Cr (Im-3m): calculated and measured properties

C11
- calculated, revPBE: 386 GPa
- calculated, r²SCAN0: 216 GPa
- calculated, r2SCAN meta-GGA: 550.5 GPa
- calculated, SevenNet-l3i5 (machine-learned potential): 342.6 GPa
- calculated, MS2: 396 GPa
- calculated, DFT (PBEsol): 540 GPa
- calculated, r²SCAN+D4: 316 GPa
- calculated, DFT (PBE): 494.4 GPa
- calculated, HSE06 hybrid DFT: 225 GPa
- calculated, vdW-DF2: 382 GPa
- calculated, PET-OMat-S (machine-learned potential): 418.7 GPa
- calculated, BLYP: 385 GPa
- calculated, rVV10: 457 GPa
- calculated, r²SCAN+D3: 324 GPa
- measured: 350 GPa (single crystal, 293 K)
- measured: 339.8 GPa (bcc, 298 K)
- measured: 346 GPa (single crystal)

Lattice constant a
- calculated, MS2: 2.895 Å
- calculated, PBE0: 3.048 Å
- calculated, optB86b-vdW: 2.839 Å
- calculated, DFT (PBE): 2.866 Å
- calculated, r²SCAN+rVV10: 2.945 Å
- calculated, PBE+D3: 2.832 Å
- calculated, HSEsol: 3.004 Å
- calculated, r2SCAN meta-GGA: 2.82 Å
- calculated, revTPSS: 2.846 Å
- calculated, DFT-LDA: 2.788 Å
- calculated, B3LYP: 3.057 Å
- calculated, optB88-vdW: 2.856 Å
- calculated, DFT (PBEsol): 2.813 Å
- calculated, HSE06 hybrid DFT: 3.059 Å
- measured: 2.88 Å
- measured: 2.885 Å (bcc, 293 K)
- measured: 2.884 Å (bcc, X-ray diffraction)

Band gap
- calculated, DFT (PBEsol): 0.00 eV
- calculated, rev-vdW-DF2: 0.00 eV
- calculated, vdW-DF3-opt2: 0.00 eV
- calculated, r2SCAN meta-GGA: 0.00 eV
- calculated, DFT-LDA: 0.00 eV
- calculated, AM05: 0.00 eV
- calculated, DFT (PBE): 0.00 eV
- calculated, PBE0: 0.41 eV
- calculated, HSE06 hybrid DFT: 0.00 eV
- calculated, vdW-DF2: 0.00 eV
- calculated, HSE06+D3: 0.00 eV
- calculated, PBEsol+SOC: 0.00 eV
- calculated, TPSS: 0.00 eV
- calculated, r²SCAN-L: 0.00 eV
- measured: 0 eV (bcc, a metal, no gap)

Thermal expansion at 300 K
- calculated, DFT (PBE): 6.719 10⁻⁶/K
- calculated, PET-OMAD-S (machine-learned potential): 8.594 10⁻⁶/K
- calculated, r2SCAN meta-GGA: 12.2 10⁻⁶/K
- calculated, DFT (PBEsol): 6.308 10⁻⁶/K
- measured: 4.9 10⁻⁶/K (298 K, CRC Handbook value)
- measured: 6.2 10⁻⁶/K (298 K, wrought)
- measured: 6 10⁻⁶/K (bcc)

Volume
- calculated, r²SCAN+D3: 12.68 Å³/atom
- calculated, MEAM (force field): 11.96 Å³/atom
- calculated, DFT (PBE): 11.55 Å³/atom
- calculated, SCAN: 11.08 Å³/atom
- calculated, revTPSS: 11.52 Å³/atom
- calculated, vdW-DF2: 12.43 Å³/atom
- calculated, r²SCANh: 13.81 Å³/atom
- calculated, PBE0: 14.16 Å³/atom
- calculated, DFT-LDA: 10.86 Å³/atom
- calculated, DFT (PBEsol): 11.12 Å³/atom
- calculated, r2SCAN meta-GGA: 11.21 Å³/atom
- calculated, HSE06 hybrid DFT: 11.11 Å³/atom
- calculated, HSE06+D3: 13.43 Å³/atom
- calculated, r²SCAN, at 300 K with vibrations: 13.16 Å³/atom
- measured: 11.99 Å³/atom (diffraction)

Bulk modulus
- calculated, r²SCAN+rVV10: 113 GPa
- calculated, HSE06 hybrid DFT: 89 GPa
- calculated, OFR2: 156 GPa
- calculated, revPBE+D3: 220 GPa
- calculated, RPBE: 139 GPa
- calculated, rev-vdW-DF2: 217 GPa
- calculated, DFT (PBE): 259.5 GPa
- calculated, SevenNet-l3i5 (machine-learned potential): 256.3 GPa
- calculated, r2SCAN meta-GGA: 108 GPa
- calculated, B3LYP: 89.4 GPa
- calculated, DFT-LDA: 303 GPa
- calculated, MS2: 155 GPa
- calculated, PBE+D3: 220 GPa
- calculated, DFT (PBEsol): 284.6 GPa
- measured: 162 GPa (bcc, single crystal, 300 K, adiabatic)
- measured: 160.2 GPa
- measured: 160.1 GPa (293 K)